When MoP (P6̄m2) (-1.5% isotropic strain within the (112̄0) plane) is calculated with PBEsol (remark: without LO-TO splitting), the highest optical phonon frequency at Γ is 425 cm-1. In the lab, unstrained MoP (P-6m2) shows a highest zone-centre phonon of 409 cm⁻¹ (single crystal, Raman at room temperature).
When Ba2SrNSb (P4/mmm) (on the lattice of Ba2SrNBi) is calculated with optPBE-vdW (remark: without LO-TO splitting), the highest optical phonon frequency at Γ is 135 cm-1.
When Mg₆SeTe₅ (R3) (+1% isotropic strain within the (101̄0) plane) is calculated with PBEsol (remark: without LO-TO splitting), the highest optical phonon frequency at Γ is 273 cm-1.
We ran r2SCAN on Zr2Se (P63/mmc) (+1.5% biaxial strain in the (11-20) plane, other dimensions held) (remark: without LO-TO splitting) and found that its highest optical phonon frequency at Γ is 227 cm-1.